Calculated properties

Within PBEsol, CsKCl2 (space group Cmcm) (on the lattice of CsAgCl2) is found to have an avg. NN distance rNN of 2.886 Å and an average K-site bond length (5 nearest neighbors) of 2.808 Å.

Within PBE, AuGaSe₂ (space group P3m1, #156) is found to have an E_f of -0.23 eV per atom.

Within PBE, LaLuAl₂O₆ (space group Imm2, #44) (remark: doubtful) is found to have a hole effective mass (harmonic mean over directions) of 1.020 m₀.

La2MnSiO6 (space group P4/mmm) was studied in WC (remark: doubtful: it includes the strain energy of another functional's geometry), where its E_f equals -2.92 eV per atom.

Within r2SCAN, A15 Nb3Al (space group Pm-3n) (+0.5% biaxial strain in the (110) plane) (remark: doubtful) is found to have an energy relative to the unstrained structure of -1.838 meV/atom.

Within PBE+U, Ca₂GdPt₃As₃ (space group I4₁md, #109) is found to have a highest spin moment of any atom of 6.900 Bohr magnetons.

Within LDA (VWN), FeB-type HfSi (space group Pnma, #62) is found to have a near-Fermi-level density of states (DOS, window half-width ≈ 0.2 eV) of 0.219 states/eV per atom.

Within r2SCAN, PtCu₂Al₃ (space group Fmm2, #42) (at 1.5 GPa) is found to have a lattice parameter a of 4.632 Å, a unit-cell edge length b of 8.340 Å, a lattice constant c of 8.634 Å, a D_calc of 8.029 g/cm^3, an avg. NN distance rNN of 2.434 Å and a minimum distance from Al to its nearest neighbors of 2.436 Å.

ordered Mg₀.₅Zn₀.₅O (space group Cm, #8) was studied in r2SCAN+D4, where its calculated E_gap equals 2.28 eV. Experimentally, Mg0.5Zn0.5O (alloy, P63mc) has a band gap of 4.5 eV (film).

Ti₂WGe₆ (space group C222, #21) was studied in r2SCAN, where its E_f equals -0.23 eV per atom.

Within CHGNet 0.3.0 (machine-learned potential), Ni₃In₂Bi₂ (space group C2/m, #12) (+4.5% biaxial strain in the (100) plane) is found to have an energy relative to the unstrained structure of 13.12 meV/atom and an avg. in-plane stress (+ = tension) of 2.408 GPa.

InCu₃O₂ (space group R-3m, #166) (+3.6% biaxial strain in the (0001) plane) was studied in PW91, where its atomic volume equals 16.8 Å3/atom.